Cl2FPS (Pnma) by r2SCAN+rVV10 => E_f -1.2 eV atom⁻¹
LiMnPO4 (Pnma), element: Li by PBEsol with each end's own U, and no V => mean voltage for removing all the Li, by PBEsol+U 4.71 V
OZn by PBEsol => energy of the magnesium compound's zinc blende above its rock salt in PBEsol 303 meV per formula unit, energy of the host's rock salt above its zinc blende in PBEsol 210 meV per formula unit
ordered Mg0.5Zn0.5S (R3m) by r2SCAN => density 3.03 g cm⁻³, atomisation energy per atom 3.57 eV atom⁻¹
rhombohedral perovskite Cl3CsGe by r2SCAN => atomic volume 32 Å3/atom
CaFeLaNiO6 (Pc) by r2SCAN => atomic volume 11 Å3/atom
tetragonal BaO3Ti (P4mm) by r2SCAN => density 5.97 g cm⁻³, decomposition energy (negative if stable) -39 meV per atom, atomisation energy per atom 6.46 eV atom⁻¹ [experiment: density = 6.04 g/cm³]
AlN (F-43m) by r2SCAN => density 3.26 g cm⁻³, decomposition energy (negative if stable) 24 meV per atom, atomisation energy per atom 5.80 eV atom⁻¹ [experiment: AlN (hexagonal, P63mc): cohesive energy = 5.8 eV per atom (atomization energy from thermochemical data at 298 K); AlN (wurtzite, P63mc): density = 3.3 g/cm³ (298 K)]
GaLiO4Si (Imma) by r2SCAN => density 4.54 g cm⁻³, atomisation energy per atom 5.42 eV atom⁻¹
wurtzite SZn by r2SCAN => E_f -1.0 eV atom⁻¹ [experiment: SZn (F-43m): formation enthalpy = -206 kJ/mol (298 K, thermochemical tables)]
KNbO3 (P4mm), kelvin: 425 by dynamics in feram => ferroelectric Curie temperature TC from feram molecular dynamics 545 K, polarization at 425 K (feram) 41.2 μC cm⁻²
ordered In0.75Ga0.25P (P-43m) by r2SCAN => calculated energy gap 1.2 eV [experiment: In0.75Ga0.25P (P63mc): band gap = 1.6 eV (nanostructure, 10 K, photoluminescence assigned to band-to-band emission)]